Computed values

Compound; Space group; System; Theory; Remark; Result; expt.
U3O8; P-31m, no. 162; -; GGA-PBEsol; -; volume 13.3 Å³/atom; volume = 15.12 Å³/atom (diffraction)
MoRu2Co(11-20) slab; P-6m2, no. 187; 6.7-Å-thick slab; r2SCAN+rVV10; -; work function 4.27 eV; -
Al6Ge5; R-3c, no. 167; Pd-on-Al substitution (Pd_Al), substitution level 1/24; DFT-LDA; doubtful: it includes the strain energy of another functional's geometry; substitution energy 0.12 eV; -
C15 ZrCo2; Fd-3m, no. 227; -; WC; -; density of states within about 0.4 eV of the Fermi level 1.287 states/eV per atom; -
zeta′-Au5Sn; -; Mn-on-Au substitution (Mn_Au) (next to 9 Au and 3 Sn), substitution level 1/20; PET-OMat-S (machine-learned potential); -; substitution energy 0.04 eV; -
PtPdAuBi; F-43m, no. 216; neutral Bi vacancy (V_Bi), 32-atom simulation cell, with respect to the elemental phases; DFT-LDA; doubtful: it includes the strain energy of another functional's geometry; defect formation energy 1.95 eV; -
NiCN2; Cmcm; -; BEEF-vdW; -; largest spin moment on one atom 1.161 μB; -
ScIrO4(001) slab; P21/c, no. 14; 10.5-Å-thick slab; HISS; doubtful; electron affinity 6.23 eV; -
Mg4GaSn(101) slab; P4/mmm, no. 123; 7.6-Å-thick slab; r2SCAN+D3(BJ)-ATM; -; work function 3.84 eV; -
LiScPdSn(110) slab; F-43m, no. 216; 6.8-Å-thick slab; r2SCAN+D3(BJ); -; surface energy 1.49 J/m2; -
Zr7CN6; C2/m, no. 12; neutral Zr vacancy (V_Zr) (site 1 of 4), 42-atom supercell; GGA-PBEsol; -; density of states within about 0.4 eV of the Fermi level 0.269 states/eV per atom; -
PtPd3Ga4; R3, no. 146; Co-on-Pd substitution (Co_Pd), substitution level 1/12; HSE; -; substitution energy 2.25 eV; -
Ni3CuAl2(100) slab; Cmmm, no. 65; 3.5-Å-thick slab; MACE-MPA-0 (machine-learned potential); -; surface energy 1.96 J/m2; -
ScAuSn; P-62m, no. 189; -; r²SCAN; -; calculated band gap 0.00 eV; -
Mg2SiO4; Fd-3m, no. 227; Sc-on-Mg substitution (Sc_Mg), substitution level 1/8; HSE; -; "calculated widest gap near the Fermi level 4.807 eV; calculated gap between filled and empty levels 1.303 eV; net spin moment of the cell 1 μB; largest spin moment on one atom 0.483 μB"; undoped Mg2SiO4 (forsterite, Pnma): band gap = 8.7 eV (300 K, normal-incidence specular reflectance)
Sr2CaP4(010) slab; Fdd2, no. 43; 12.8-Å-thick slab; r²SCAN; -; ionization energy 3.35 eV; -
TaRuSi(010) slab; P21/m, no. 11; 5.6-Å-thick slab; PBEsol+DMFT; -; calculated band gap 0.00 eV; bulk TaRuSi (Ima2): band gap = 0 eV (a metal, no gap)
SrNi2Ge2; Fmmm, no. 69; -; HSE; -; volume 17.9 Å³/atom; -
Zr3In; -; (0001) film, roughly 10 angstroms thick; v2-sregTM; -; density of states within about 0.2 eV of the Fermi level 1.532 states/eV per atom; -
CrSb3Se6S2; C2/m, no. 12; -; vdW-DF-C09; -; "density of states within about 0.4 eV of the Fermi level 0.316 states/eV per atom; spin polarisation near the Fermi level -2.72 %; largest spin moment on one atom 2.394 μB"; -
rock-salt ZrN; Fm-3m, no. 225; H-on-N substitution (H_N), substitution level 1/16; GGA-PBEsol; -; density of states within about 0.4 eV of the Fermi level 0.326 states/eV per atom; -
Y6BiAs2S3; P-1, no. 2; neutral S vacancy (V_S) (site 2 of 2), 36-atom supercell; r²SCAN; -; "mean outward shift of the defect site's first shell of neighbours 0.047 Å; largest shift of a host atom 0.082 Å"; -
ordered Sc2S0.5Te2.5(100) slab; C2/m, no. 12; 8.4-Å-thick slab; r²SCAN; -; "mean distance to the nearest neighbour 2.770 Å; distance between the film's outermost nuclei 5.720 Å; shortest distance between two atoms 2.564 Å"; -
V4Mo3Co; P4/mmm, no. 123; Hf-on-Mo substitution (Hf_Mo) (8-fold site), substitution level 1/12; PBEsol+DMFT; -; "largest lasting moment of a d shell in the paramagnet 0.489 μB; largest instantaneous moment of a d shell 1.870 μB"; -
MoCuAl4; P4/mmm, no. 123; Mn-on-Cu substitution (Mn_Cu), substitution level 1/4; r2SCAN+rVV10; -; "density of states within about 0.4 eV of the Fermi level 0.497 states/eV per atom; spin polarisation near the Fermi level -6.33 %; net spin moment of the cell 4.871 μB; largest spin moment on one atom 3.211 μB"; -
SrAgBi(001) slab; P4/nmm, no. 129; 15.0-Å-thick slab; TASK; -; ionization energy 1.83 eV; -
AmI2; P21/c, no. 14; Br-on-I substitution (Br_I) (3-fold site), substitution level 1/16; HSE; -; "net spin moment of the cell 56 μB; largest spin moment on one atom 6.922 μB"; -
B4AsP3; P-43m, no. 215; -; r²SCAN; -; "hole mass (harmonic mean over directions) 0.260 m_e; shear modulus (Hill average) 164.4 GPa; Young's modulus (Hill average) 369.1 GPa; highest zone-centre vibration of the computed cell 796.8 cm⁻¹; energy of mixing from BP and BAs in the F-43m structure 12.41 meV/atom; Poisson's ratio (Hill average) 0.123"; -
Mg6RhAg2(10-10) slab; P-3m1, no. 164; 8.0-Å-thick slab; HSE; doubtful; density of states within about 0.2 eV of the Fermi level 0.410 states/eV per atom; -
Sc3PdNi2; P4/mmm; (110) surface, 8.9 Å film; r2SCAN+rVV10; -; calculated band gap 0.00 eV; -
Y4PtCu3; Pmm2; -; r²SCAN; -; elastic Debye temperature 218.4 K; -
MnGaAl; P42/mmc, no. 131; neutral Ga vacancy (V_Ga), 24-atom supercell; r²SCAN; -; "density of states within about 0.4 eV of the Fermi level 0.479 states/eV per atom; spin polarisation near the Fermi level -27.52 %; net spin moment of the cell 18.17 μB; largest spin moment on one atom 2.809 μB"; -